| Formula | Space group | Case | Theory | Remark | Result | lab value |
|---|---|---|---|---|---|---|
| monoclinic Cu2Na2O6Te | C2/m | neutral H at an interstitial site, 33-atom cell | DFT (r2SCAN) | - | net μ_spin per cell 1.004 μ_B; maximum local spin moment 0.647 μ_B | - |
| CdZnSiO4 | Imma | - | PBE+D3 | - | ΔEf -1.83 eV per atom | - |
| CsTlClI | P4mm | - | r2SCAN+D3(BJ) | doubtful | direction-averaged hole mass mh (harmonic mean) 0.495 m0 | - |
| WMoS4 | C2/m | sheet, 2 layers | optB86b-vdW | - | ionization potential 5.52 eV | - |
| (11-20)-oriented trigonal Ge2PbSi surface | P3m1 | 8.5 Å film | PET-OMat-S (machine-learned potential) | - | γ_surf 0.45 J/m2 | - |
| (100)-oriented orthorhombic strontium monosilicide surface | Cmcm | 9.4 Å film | DFT (PBE) | doubtful: it includes the strain energy of another functional's geometry | γ_surf 0.89 J/m2 | - |
| (010)-oriented monoclinic Al2GaInP4 surface | Cm | 6.0 Å film | HSE06@PBE | - | calculated VBM–CBM gap 1.26 eV | - |
| zinc blende aluminium arsenide | F-43m | - | DFT (PBE) | - | volume per atom 23.5 A^3/atom | volume 22.67 Å³/atom (diffraction) |
| orthorhombic CdMgO4Zn2 | Amm2 | - | DFT (PBEsol) | - | lowest zone-center optical phonon frequency (negative if imaginary) 49.13 cm^-1 | - |
| Cs2SiCl6 | Fm-3m | - | AM05 | doubtful | direction-averaged hole mass mh (harmonic mean) 2.326 m0 | - |
| (100)-oriented tetragonal Ge2Sn3 surface | P4/mbm | 8.0 Å film | PET-MAD-S 1.6 (machine-learned potential) | - | γ_surf 0.33 J/m2 | - |
| cubic As4Ge3 | P-43m | - | PBE+D3(BJ) | - | Voigt–Reuss–Hill shear modulus 31.35 GPa; VRH Young's modulus 78.79 GPa; elastic modulus C11 87.06 GPa; elastic modulus C12 37.45 GPa; elastic modulus C44 36.66 GPa; Poisson's ratio (Hill) 0.257 | - |
| hexagonal N2NbTa | P-6m2 | - | DFT (PBEsol) | without LO-TO splitting | ω_max(Γ) 619 cm^-1 | - |
| γ''-NbNi3 | - | - | PET-OMat-S (machine-learned potential) | - | ΔEf -0.27 eV per atom | NbNi3 (δ): formation enthalpy -130 kJ/mol |
| Ga4P2AsSb | R3m | - | MACE-MPA-0 (machine-learned potential) | - | lowest zone-center optical phonon frequency (negative if imaginary) 43.28 cm^-1 | - |
| hexagonal Ga2SeTe | P63mc | 2D form, 1 layer | r2SCAN+D3(BJ) | - | average distance from each atom to its closest neighbor 2.497 Å; height difference Δz between the highest and lowest atoms 4.845 Å; lattice parameter a 3.916 Å | - |